Simulation summary

Within PBEsol, the Nb(Ta) defect in a sheet of TaMoS2Te2 (site fraction 1/6) (remark: doubtful) is found to have a work function of 4.88 eV.

an ordered Zr0.5Ti0.5N(001) slab in #141 (film thickness 8.8 Å) was studied in SCAN+rVV10, where its work function equals 2.26 eV.

an intermetallic La4Y4Sc(001) slab in #139 (film thickness 7.6 Å) was studied in PBEsol, where its work function equals 2.95 eV.

Within rev-vdW-DF2, ordered Ba0.25Ca0.75Se in #123 (remark: doubtful: it includes the strain energy of another functional's geometry) is found to have a formation energy per atom of -2.04 eV per atom.

the strontium copper zinc germanide SrCuZnGe2 in #129 was studied in r2SCAN+SOC (remark: doubtful), where its mean density of states in a window of roughly ±0.2 eV centred on EF equals 0.291 states/eV per atom.

The (110) surface of RhAg3Zn4 in P4/mmm (10.8 Å film) was studied in PBEsol, where its surface energy σ equals 1.29 J m⁻².

Within r2SCAN, the Mg(Cr) defect (12-fold site) in δ-Cr (x_Mg = 12.5%) is found to have a lattice constant a of 4.601 angstrom and a ⟨d⟩ from the doped site to its 12 NNs of 2.625 angstrom.

Within SOGGA, a neutral O vacancy (2-fold site) in SrBi2Al2O7 in R32 (48-atom cell, from the pure elements) (remark: doubtful: it includes the strain energy of another functional's geometry) is found to have a defect formation enthalpy ΔHf of 5.56 eV.

Within HSE06, the Mo(W) defect (15-fold site) in tungsten cobalt boride W3CoB3 in #63 (site fraction 1/18) is found to have a substitutional energy of -0.22 eV.

Within r2SCAN+rVV10, La substituting for Zr in ZrV2O7 in Pa-3 (1 in 4) is found to have a total spin magnetic moment of the cell of 1 Bohr magnetons and a largest local magnetic moment (spin contribution) of 0.054 Bohr magnetons.

Within LDA, a sheet of Mo3S2Se4 in Cm (1 layer) (remark: doubtful) is found to have an electron affinity (EA) of 4.06 eV.

Within PBEsol, a neutral Cr-on-Al antisite in Ti4CrAlN2 in P-6m2 (32-atom cell) (remark: doubtful) is found to have a total spin magnetic moment of the cell of 11.04 Bohr magnetons.

The (001) surface of La3Ni3Ge2 in Cmcm (7.9 Å film) was studied in PBEsol, where its work function equals 3.47 eV.

Within SCAN+rVV10, an intermetallic Sr4Pt2Au(0001) slab in #166 (film thickness 8.5 Å) (remark: doubtful: it includes the strain energy of another functional's geometry) is found to have a surface energy σ of 0.56 J m⁻².

A (10-11)-oriented film of magnesium lanthanum arsenide Mg2LaAs2 (thickness: approx. 10 Å, indexing: ordered cell) was studied in PBEsol, where its lattice constant a equals 4.357 angstrom, its b-axis lattice constant equals 16.20 angstrom, its average nearest-neighbor distance ⟨dNN⟩ equals 2.686 angstrom and its out-of-plane distance between the outermost atoms equals 9.234 angstrom.

The (100) surface of BaY2NiO5 in Immm (3.7 Å film) was studied in r2SCAN (remark: not the ground state), where its magnetic moment per atom equals 0.22 μB per atom.

intermetallic CoNiCu in #99 was studied in LDA, where its mean density of states in a window of roughly ±0.2 eV centred on EF equals 1.094 states/eV per atom, its spin polarization near the Fermi level equals -67.19 % and its largest local magnetic moment (spin contribution) equals 1.670 Bohr magnetons.

Within r2SCAN+D4, CsBiSTe in #160 (remark: doubtful) is found to have an orientationally averaged effective hole mass (harmonic average) of 0.685 m_e.

NbMo2ReS8 in Pmm2 was studied in rev-vdW-DF2, where its mean density of states in a window of roughly ±0.4 eV centred on EF equals 0.389 states/eV per atom.

Hf3TiC2N2 in P4/mmm was studied in WC, where its mean density of states in a window of roughly ±0.4 eV centred on EF equals 0.283 states/eV per atom.

The (100) surface of In2STe2 in Imm2 (8.7 Å film) was studied in r2SCAN+D4, where its theoretical min. direct gap equals 1.750 eV.

Experimentally, bulk PdSe2 (layered pentagonal, Pbca) has a band gap of 0.5 eV (optical transmission and reflection). A (010) slab of palladium selenide PdSe2 in #205 (film thickness 9.0 Å) was studied in PBEsol, where its theoretical Eg equals 0.00 eV.

Within BEEF-vdW, the neutral V(Ge) defect (site 9 of 9) in ordered Sn0.375Ge0.5625Si0.0625 in #8 (simulation box of 32 atoms) is found to have a mean density of states in a window of roughly ±0.4 eV centred on EF of 0.238 states/eV per atom.

Within PBEsol, a Zr6N2O(001) slab in #58 (film thickness 4.9 Å) is found to have a work function of 3.20 eV.

Within PET-MAD-S 1.6 (machine-learned potential), the Sc(Hf) defect in intermetallic Be2Hf in #191 (site fraction 1/12) is found to have a substitutional energy of 0.58 eV.

Within r2SCAN+D3(BJ), the Sn(Nb) defect in NbOBrI2 in #5 (x_Sn = 25%) is found to have a lattice constant a of 14.59 angstrom, a b-axis lattice constant of 3.868 angstrom, a c-axis lattice parameter of 12.33 angstrom, a ⟨d⟩ from the doped site to its 2 NNs of 2.018 angstrom and a ΔV_atom/V_atom of 0.862 %.

The neutral V(Ru) defect in intermetallic Nb2MoRu in #123 (vs. pure elements, 32 atoms/cell) was studied in r2SCAN, where its defect formation enthalpy ΔHf equals 2.83 eV.

The (101) surface of Cu2SiSe4 in I-42m (9.5 Å film) was studied in vdW-DF3-opt1, where its theoretical Eg equals 0.00 eV.

The (101) surface of LaCu2Zn4 in I4/mmm (12.1 Å film) was studied in MACE-MPA-0 (machine-learned potential), where its surface energy σ equals 1.03 J m⁻².

Within optB88-vdW, a two-dimensional structure of AsSe2 in #12 (2 layers thick) is found to have an orientationally averaged effective hole mass (harmonic average) of 0.236 m_e.

Within r2SCAN+SOC, padmaite (PdBiSe) is found to have a mean density of states in a window of roughly ±0.4 eV centred on EF of 0.425 states/eV per atom.

Lu3ScC3 in Cc was studied in HSE06, where its transverse sound velocity vt of the polycrystalline aggregate equals 2.360 km s⁻¹ and its θD from the mean sound velocity equals 315.4 K.